Simulation summary

tetragonal CaNiMnGe2 [I-4m2]
functional: LAK
total magnetic moment per atom: 0.7 μB/atom

Ga4AlP4As [Imm2], -1.6% biaxial strain in the (010) plane
functional: BEEF-vdW
calculated bandgap energy: 1.4 eV

hexagonal TiNb2AlC2 [P63/mmc]
functional: LAK
volume per atom: 13 Å^3/atom

fluorite-type AuIn2, +0.8% uniaxial strain along [111]
functional: DFT-HSE06
calculated bandgap energy: 0.0 eV
measured: unstrained AuIn2 (Fm-3m): band gap = 0 eV (a metal, no gap)

hexagonal LaZn2Ga3 [P6/mmm]
functional: DFT-PBEsol
calculated bandgap energy: 0.0 eV

monoclinic As2Se3 [P21/c], +1.5% biaxial strain in the (010) plane
functional: HSE12
calculated bandgap energy: 2.4 eV
measured: unstrained As2Se3 (P21/c): band gap = 2.1 eV (crystalline)

LaAgGa6 [P4/mmm]
functional: DFT-PBEsol
bulk modulus B: 79 GPa

Al2GaAsP2 [I-4m2]
functional: DFT-HSE06
max. Γ phonon freq. (computed cell): 451.6 cm⁻¹